Simulation summary

formula  space group  case  method  result  measured
Li2GeTeO6  R3  -  HSE06 hybrid DFT  theoretical smallest direct gap 5.16 eV  band gap = 4.65 eV (powder, diffuse reflectance)
BaPdBi  P213  -  DFT (PBEsol)  net magnetic moment μ 0.0 μ_B/atom  -
BaMg2Sb2  P-3m1  temperature: 600, carriers: holes, doping: 19  strained cells' stresses (r²SCAN+rVV10)  longitudinal modulus M passed to AMSET 78 GPa  -
MgPd4InAl  P4/mmm  -  r2SCAN meta-GGA  average volume per atom 16 Å³ per atom  -
copper(II) bromide  C2/m  -  r²SCAN+rVV10  ΔEf -0.4 eV per atom  formation enthalpy = -141.8 kJ/mol, or -0.4899 eV/atom (monoclinic)
ScCuSn  P6_3mc  -  r2SCAN meta-GGA  resistivity ρ at 300 K 21 μΩ·cm  -
NaPbLaF6  P3  -  r²SCAN+rVV10  net magnetic moment μ 0.0 μ_B/atom  -
Na3Li5Si2O8  I41  -  r2SCAN meta-GGA  static dielectric constant ε0 8  -
Bi2ScAlO6  R3  -  r2SCAN meta-GGA  optical permittivity ε_opt 5.50; lowest zone-center optical phonon frequency 75 cm⁻¹; highest optical phonon frequency for q → 0 including the nonanalytic term 714 cm⁻¹; mean wavenumber of the polar vibrational modes 121 cm⁻¹  -
2H-LiNbSe2  P63/mmc  -  HSE06, on the structure from r²SCAN, of the electrons alone, at long wavelengths  HSE06 refractive index 3.554; HSE06-calculated refractive-index anisotropy Δn 1.231  -
LiCoSi4  I4/mcm  -  DFT (PBEsol)  phonon-limited electrical resistivity at 300 K in the lowest-resistivity direction 8.26 μΩ·cm; maximum-to-minimum directional resistivity ratio 3.07; phonon contribution to the electrical resistivity at 77 K (Ziman formula) 1.04 μΩ·cm; temperature coefficient of the phonon-limited resistivity at 300 K 0.434 % per K; electron mean free time in the Drude model at 300 K 29.4 fs; plasma frequency (PBEsol) 3.33 eV  -
Sn2OF2  C2/m  -  r²SCAN with independent particles and HSE06's gap, at long wavelengths  static birefringence Δn (IPA) 0.158; independent-particle refractive index in the long-wavelength limit 2.04  -